{"compound": "ordered Cd0.25Hg0.5Zn0.25Te0.25S0.75", "space_group": "Amm2, orthorhombic", "method": "r2SCAN+D3(BJ)", "cell volume per atom [Å³/atom]": 25.9}
{"compound": "IrSSi", "space_group": "P2_1/c, monoclinic", "method": "r2SCAN+rVV10", "cell volume per atom [Å³/atom]": 15.8}
{"compound": "CPSb2Ti4", "space_group": "P-3m1, trigonal", "method": "DFT (PBEsol)", "cell volume per atom [Å³/atom]": 15.9}
{"compound": "B4Ca2Fe4NO", "space_group": "Cmmm, orthorhombic", "method": "DFT (PBEsol)", "cell volume per atom [Å³/atom]": 10.3}
{"compound": "CoV", "space_group": "P4/mmm, tetragonal", "method": "PET-OMat-S (machine-learned potential)", "cell volume per atom [Å³/atom]": 11.7}
{"compound": "Ge4Si7Sn", "space_group": "P3m1, trigonal", "method": "DFT-LDA", "cell volume per atom [Å³/atom]": 21.2}
{"compound": "Br4HfI2Rb2", "space_group": "C2/m, monoclinic", "system": "under uniaxial strain of -2.4% in the [010] direction", "method": "PET-OMat-S (machine-learned potential)", "cell volume per atom [Å³/atom]": 40.8}
{"compound": "Heusler Co2ScSn", "system": "at a pressure of 10 GPa", "method": "r2SCAN meta-GGA", "cell volume per atom [Å³/atom]": 13.9, "lab value": "Co2ScSn (Fm-3m) at ambient pressure: volume 14.81 Å³/atom (diffraction)"}
{"compound": "CdPbS2", "space_group": "Pmn2_1, orthorhombic", "system": "at a pressure of 1 GPa", "method": "r2SCAN meta-GGA", "cell volume per atom [Å³/atom]": 23.5}
{"compound": "CaCo2SbSi", "space_group": "I4mm, tetragonal", "system": "(001)-plane biaxial strain: -1.2%", "method": "DFT (PBEsol)", "cell volume per atom [Å³/atom]": 16.5}
{"compound": "HfO4Sn", "space_group": "P2_1/c, monoclinic", "method": "r2SCAN meta-GGA", "cell volume per atom [Å³/atom]": 12.3}
{"compound": "Al2N6Sc3Y", "space_group": "P-3m1, trigonal", "method": "PET-OMAD-S (machine-learned potential)", "cell volume per atom [Å³/atom]": 10.7}